According to PET-OMAD-S (machine-learned potential), Al4HfZrC5 (space group R3m) (at 3 GPa) has a volume of 11.6 Å³ per atom. At the PBE level, smithsonite (ZnCO3) (space group R-3c) (at 5 GPa) shows a volume of 9.5 Å³ per atom. Measurements on ZnCO3 (R-3c) at ambient pressure find a volume of 9.39 Å³/atom (diffraction). At the PBE+D3(BJ) level, MoSSe (space group P63mc) (+1.5% biaxial strain in the (0001) plane) shows a volume of 18.9 Å³ per atom. At the PBEsol level, GeSb2S4 (space group I-4m2) shows a volume of 22.4 Å³ per atom.